DFT results

## ZrTaSn2S8 (space group P2/m)
r2SCAN+rVV10 results
calculated electronic band gap: 0.00 eV

## ZnGa2Se4 (space group Fd-3m)
SCAN results
calculated electronic band gap: 0.76 eV
experiment: ZnGa2Se4 (phase not stated): band gap 2.2 eV (298 K, approximate)

## AlAsO4 (space group P21)
MGGAC results
calculated electronic band gap: 2.53 eV

## MgCoC4N4Se4 (space group I-4)
GW (G0W0@r2SCAN) results
calculated electronic band gap: 3.71 eV

## YRu2GeP (space group I4mm)
HISS results
calculated electronic band gap: 0.00 eV

## hexagonal diamond Si (space group P63/mmc), +0.75% shear strain between [11-20] and [0001]
HSE06 results
calculated electronic band gap: 0.95 eV
experiment: unstrained Si (4-layer polytype, P63/mmc): band gap 1.2 eV (optical transmission)

## In4P2BiSb (space group Pmm2)
r2SCAN results
calculated electronic band gap: 0.00 eV

## La3Cu2Li4 (space group C2/m)
r2SCAN+SOC results
calculated electronic band gap: 0.00 eV